N3 Rb1 (P4/mmm, no. 123), on the lattice of KN3 / HSE06+BSE / binding energy of the lowest direct exciton: 2.736 eV
O7 Sb2 Sr2 (Imma, no. 74), -2.4% biaxial strain in the (001) plane, other dimensions held / r2SCAN meta-GGA (remark: without LO-TO splitting) / top optical phonon: 839 cm-1
Mn3 Si1 Ta2 (R-3m, no. 166) / OFR2 / density of states within about 0.2 eV of the Fermi level: 0.774 states/eV per atom / spin polarisation near the Fermi level: 64.68 % / largest spin moment on one atom: 1.237 μB
Ba1 Ga3 Zn1 (I-4m2, no. 119) / HSE06 hybrid DFT / density of states within about 0.2 eV of the Fermi level: 0.290 states/eV per atom
Co1 Ir1 Pt4 (C2/m, no. 12) / HSE06 hybrid DFT / calculated band gap: 0.00 eV
S1 Se2 Te1 Zn4 (Pmm2, no. 25) / DFT (PBEsol) (remark: doubtful) / static permittivity: 10.6
Hg7 S5 Se2 (R3m, no. 160) / Stillinger-Weber (force field) (remark: without LO-TO splitting) / top optical phonon: 345 cm-1
Au3BiTe4 (C2/m) / DFT (PBEsol) / volume: 26.3 Å³/atom
HgAsAlSeTe3 (P1) / DFT (PBEsol) / volume: 30.2 Å³/atom
o-MAX TiMo2AlC2 / PET-MAD-S 1.6 (machine-learned potential) (remark: without LO-TO splitting) / top optical phonon: 647 cm-1; vs expt.: highest zone-centre phonon = 704.2 cm⁻¹ (powder, Raman)
Al1 Cl4 Li1 (I-4, no. 82) / HSE06 hybrid DFT / calculated band gap: 7.20 eV
Cu3 S3 Se1 V1 (R3m, no. 160), +1.5% uniaxial strain along [11-20] / vdW-DF3-opt2 / calculated smallest direct gap: 1.326 eV